Computed values

Crystal; Space group; System; expt.; Method; Result
Ge5SSe3Te; R3m; -; -; r²SCAN; "calculated density 5.251 g/cm3; mean nearest-neighbour (NN) spacing 2.642 Å; lattice parameter along the a axis 3.945 Å; lattice parameter c 53.46 Å; Ge-site bond length averaged over the 6 nearest neighbours 2.915 Å"
MgGeP2 (magnesium germanium phosphide); I-42d, no. 122; -; MgGeP2 (sphalerite, F-43m): density 2.92 g/cm³ (298 K, X-ray); r²SCAN; "calculated density 3.000 g/cm3; mean nearest-neighbour (NN) spacing 2.382 Å; lattice parameter along the a axis 5.757 Å; lattice parameter c 10.62 Å; Mg-site bond length averaged over the 4 nearest neighbours 2.536 Å"
Zn7MgS7Se; P3m1, no. 156; -; -; r²SCAN; "calculated density 4.014 g/cm3; mean nearest-neighbour (NN) spacing 2.350 Å; lattice parameter along the a axis 3.851 Å; lattice parameter c 25.30 Å; Mg-site bond length averaged over the 4 nearest neighbours 2.466 Å"
SnTa; I4/mmm, no. 139; -; -; GGA-PBEsol; "calculated density 11.28 g/cm3; mean nearest-neighbour (NN) spacing 2.835 Å; lattice parameter along the a axis 3.419 Å; lattice parameter c 15.09 Å; Ta-site bond length averaged over the 13 nearest neighbours 3.043 Å"
BiBaLi; P6_3/mmc, no. 194; -; a = 4.992 Å (single crystal, 200 K, single-crystal X-ray diffraction); r²SCAN; "calculated density 5.837 g/cm3; mean nearest-neighbour (NN) spacing 3.161 Å; lattice parameter along the a axis 5.007 Å; lattice parameter c 9.258 Å; Bi-site bond length averaged over the 3 nearest neighbours 2.891 Å"
ordered Sn1.5Si1.5Pb; P3m1, no. 156; -; -; r²SCAN; "calculated density 5.818 g/cm3; mean nearest-neighbour (NN) spacing 2.641 Å; lattice parameter along the a axis 4.400 Å; lattice parameter c 14.55 Å; Pb-site bond length averaged over the 4 nearest neighbours 2.726 Å"
CuO (cupric oxide); I4_1/a, no. 88; -; CuO (tenorite, C2/c): density 6.4 g/cm³; r²SCAN; "calculated density 6.588 g/cm3; mean nearest-neighbour (NN) spacing 1.870 Å; lattice parameter along the a axis 6.041 Å; lattice parameter c 8.791 Å; avg. 1NN shell distance (Cu site) 1.891 Å"
HgCsSb; R3m, no. 160; -; -; r²SCAN; "calculated density 5.858 g/cm3; mean nearest-neighbour (NN) spacing 3.087 Å; lattice parameter along the a axis 4.872 Å; lattice parameter c 18.83 Å; Hg-site bond length averaged over the 3 nearest neighbours 2.831 Å"
BiCu4In4Sb3; P-43m, no. 215; -; -; r²SCAN; "calculated density 7.909 g/cm3; mean nearest-neighbour (NN) spacing 2.777 Å; lattice parameter along the a axis 6.466 Å; Cu-site bond length averaged over the 8 nearest neighbours 2.801 Å"
Sn2AlNaO6; R3, no. 146; -; -; HSE; "calculated density 5.722 g/cm3; mean nearest-neighbour (NN) spacing 1.975 Å; lattice parameter along the a axis 5.227 Å; lattice parameter c 14.11 Å; mean Sn–neighbor distance (6 nearest neighbors) 2.075 Å"
Ga3AuSr2; P-6m2, no. 187; -; -; r²SCAN; "calculated density 6.308 g/cm3; mean nearest-neighbour (NN) spacing 2.833 Å; lattice parameter along the a axis 4.455 Å; lattice parameter c 8.904 Å; Au-site bond length averaged over the 3 nearest neighbours 2.572 Å"
Ga3Cu2InO6; C2/m, no. 12; -; -; r²SCAN; "calculated density 6.507 g/cm3; mean nearest-neighbour (NN) spacing 1.942 Å; lattice parameter along the a axis 5.171 Å; unit-cell edge length b 8.889 Å; lattice parameter c 6.294 Å; conventional unit-cell parameter β 105.2 °"
AgBS2; Cc, no. 9; 4 GPa; -; GGA-PBEsol; "calculated density 4.469 g/cm3; mean nearest-neighbour (NN) spacing 1.955 Å; avg. 1NN shell distance (S site) 1.810 Å"
ZnAgPt2; P4/mmm, no. 123; 6 GPa; -; r²SCAN; "calculated density 15.91 g/cm3; mean nearest-neighbour (NN) spacing 2.659 Å; Pt-site bond length averaged over the 12 nearest neighbours 2.754 Å"
ordered ZnSe0.5Te0.5; R3m, no. 160; -; -; r²SCAN; "calculated density 5.470 g/cm3; mean nearest-neighbour (NN) spacing 2.504 Å; lattice parameter along the a axis 4.169 Å; lattice parameter c 20.41 Å; shortest interatomic distance involving Zn 2.450 Å"
HfCu5Al4; P4/mmm; -; -; r²SCAN; "calculated density 7.367 g/cm3; mean nearest-neighbour (NN) spacing 2.560 Å; lattice parameter along the a axis 2.996 Å; lattice parameter c 15.17 Å; avg. 1NN shell distance (Cu site) 2.733 Å"